First-principles data

formula, space group, expt., functional, remark, result
orthorhombic GaO2H, #36, "GaO2H (Pnma): band gap 4.9 eV (nanostructure, UV-vis absorption)", HSE06, -, calculated electronic band gap 5.11 eV
Mg3Ti2O5, R-3m, -, r2SCAN, -, calculated electronic band gap 1.29 eV
ScNi4As2, P42/mnm, -, r2SCAN, -, magnetic moment per atom 0.00 μB per atom
orthorhombic MgLi2GeSe4, #31, -, HSE06, -, calculated lowest direct bandgap 2.88 eV
SrYScO4, P4122, -, DD-r²SCANH with spin-orbit coupling, -, "DD-r²SCANH direct–fundamental gap difference Eg,dir − Eg 0.00 eV"
"GaSb with 10^18.4 beryllium dopant atoms per cubic centimetre, synthesized at 450 °C with the anion share set to 0.55", -, -, HSE (33% exact exchange) defect energies in mass action, an upper limit, log10 of the compensating charge density in cm⁻³ 12
tetragonal BaLi2NaH5, #123, -, r2SCAN, -, magnetic moment per atom 0.00 μB per atom
rhombohedral Sc2CCl2, #160, -, r²SCAN+rVV10, -, magnetic moment per atom 0.00 μB per atom